DFT results

Crystal & Space group & Case & Theory & Remark & Result & experimental value \\
\hline
MnZn3 & #187 & - & revTPSS & not the ground state & magnetization M 0.68 μ_B/atom & - \\
Ga3P2Sb & #44 & - & DFT-PBE & - & aggregate shear-wave velocity VS 3.011 km s⁻¹; Debye temperature from elastic constants 346.3 K & - \\
Mo2Ga5 & P4/mbm & - & optB88-vdW & - & computed Eg 0.00 eV & - \\
MgO2Zn & #156 & - & WC & - & computed Eg 1.62 eV & MgO2Zn (alloy, P63mc): band gap 4.5 eV (film) \\
Al2GaInN4 & #6 & biaxially strained by -1% in the (001) plane & DFT-PBE & - & computed minimum direct energy gap 1.600 eV & - \\
La2O6SrTi & #155 & - & DFT-PBEsol & doubtful & hole effective mass (harmonic mean over directions) 3.755 m0 & - \\
KLaO6TiZr & #10 & pressurized to 3 GPa & DFT-PBE & - & volume 13.0 Å^3/atom & - \\
Hf3S8Zr & #121 & - & DFT-PBE & - & E_form -1.39 eV/atom & - \\
GeO4Si & #20 & - & MACE-MPA-0 (machine-learned potential) & - & minimum optical phonon frequency ω_min at the Γ point (imaginary modes negative) 48.13 cm^-1 & - \\
rocksalt FK & - & - & PBE0 & - & computed minimum direct energy gap 8.753 eV & band gap 10.8 eV \\
MoReSe3Te & P3m1 & at 6 GPa & rev-vdW-DF2 & - & density of states N(E) averaged over approximately EF ± 0.2 eV 0.558 states/eV per atom; spin polarization near EF 6.96 %; maximum atom-resolved spin moment 0.223 μB & - \\
La2NiSb4Zn & #115 & - & DFT-r2SCAN & doubtful: it includes the strain energy of another functional's geometry & E_form -0.81 eV/atom & - \\
Co4N & Pm-3m & spins ferromagnetic & DFT (LDA) & - & magnetization M 1.20 μ_B/atom & - \\
HfO8TiZr2 & #21 & C222 chemical order, 100% hetero-pairs & PBEsol+U & - & computed Eg 3.14 eV & - \\
SSe2Zn3 & #119 & - & Stillinger-Weber (force field) & - & polycrystalline shear modulus in the Voigt-Reuss-Hill approximation 32.29 GPa; isotropic Young's modulus in the Voigt–Reuss–Hill (VRH) scheme 84.91 GPa; second-order elastic constant C11 115.3 GPa; second-order elastic constant C12 49.51 GPa; second-order elastic constant C13 61.03 GPa; second-order elastic constant C33 113.6 GPa & - \\
GeO6SnZn2 & #146 & biaxially strained by -3% in the (10-10) plane & DFT-PBE & - & c 13.33 Å; volumetric mass density 6.674 g/cm^3; mean distance to the closest neighbouring atom 1.936 Å; shortest O–X distance (X in the first shell) 1.870 Å; longest O bond length in the first coordination shell 2.357 Å; εzz (z normal to the (10-10) plane) 2.588 % & - \\